First-principles data

Compound; Symmetry; Case; measured; Functional; Volume [Å³/atom]
PbV3C; #63; at 16 GPa; -; OFR2; 12.8
hexagonal WC; #187; +3% uniaxial strain along [11-20]; unstrained WC (P-6m2): volume 10.38 Å³/atom (diffraction); SOGGA; 10.4
MnRu4Pb3; I4/mmm; -; -; MACE-MPA-0 (machine-learned potential); 17.2
Al5Ga3N7Sb; #156; -; -; PET-OMat-S (machine-learned potential); 13.5
Ru4CrV5; #123; -; -; PBEsol; 12.9
Al2Mn6ScGe4; #187; spins alternating (0001) planes; -; PBEsol; 13.4
Ti2ZrBaO7; #5; -; -; r2SCAN; 15.3
ordered Si0.5Sn0.5; #156; -; -; GFN1-xTB (tight binding); 27.4